First-principles data

When alpha-bismuth is calculated with HSE12s, the calculated VBM–CBM gap is 0.00 eV. As measured, it has a smallest direct gap of 0.01 eV (semimetal, gap at L point, approximate).

We ran r2SCAN+rVV10 on molybdenum trioxide (Cmcm) (-1% uniaxial strain along [100]) and found that its cell volume per atom is 12.1 Å3/atom. As measured, unstrained MoO3 (Pnma) has a volume of 12.68 Å³/atom (diffraction).

When PbCdSn2SeS3 (Cm) is calculated with MGGAC, the electron band mass is 0.28 m_0.

We ran BEEF-vdW on Fe3Co (P2/m) and found that its cell volume per atom is 11.7 Å3/atom.

When Hf5Ni3 (P4/mmm) is calculated with SevenNet-0 (machine-learned potential), the cell volume per atom is 17.6 Å3/atom.

When CsCdCoH6 (P312) (at 3 GPa) is calculated with vdW-DF3-opt1, the cell volume per atom is 12.3 Å3/atom.

When Si7C6Ge (R3m) is calculated with r2SCAN+rVV10, the cell volume per atom is 12.1 Å3/atom.

When KSrBi (P4/nmm) is calculated with AM05, the electron band mass is 0.15 m_0.

We ran SevenNet-l3i5 (machine-learned potential) on Cu2CdSnTe4 (Ama2) (remark: without LO-TO splitting) and found that its highest Γ-point phonon frequency is 169 cm-1. Experiment gives Cu2CdSnTe4 (I-42m) a highest zone-centre phonon of 196 cm⁻¹ (powder, Raman).

We ran PBEsol on Ba2SrCaS4 (Imma) and found that its cell volume per atom is 28.0 Å3/atom.

We ran Stillinger-Weber (force field) on HgZn3S2Te2 (R3m) and found that its Hill-averaged shear modulus G_H is 27.17 GPa, its Hill Young's modulus E_H is 73.84 GPa, its elastic stiffness constant C11 is 143.8 GPa, its elastic stiffness constant C12 is 76.82 GPa, its elastic stiffness constant C13 is 61.51 GPa and its elastic stiffness constant C33 is 109.6 GPa.

We ran PET-OMat-S (machine-learned potential) on Y2IrPd3 (R-3m) (remark: without LO-TO splitting) and found that its highest Γ-point phonon frequency is 261 cm-1.

When W11Ru (Immm) is calculated with r2SCAN, the calculated VBM–CBM gap is 0.00 eV.

When Sr3WO6 (Fm-3m) (at 3 GPa) is calculated with LDA (remark: doubtful), the directional harmonic mean hole mass ⟨1/m_h*⟩⁻¹ is 1.625 m_0.

We ran HSE06 on TiVCr2N4 (Pmmm) (remark: doubtful) and found that its largest local magnetic moment (spin contribution) is 2.728 μ_B.

When zinc selenate (I4_1/a) (+1.5% uniaxial strain along [100]) is calculated with LDA, the calculated VBM–CBM gap is 2.01 eV.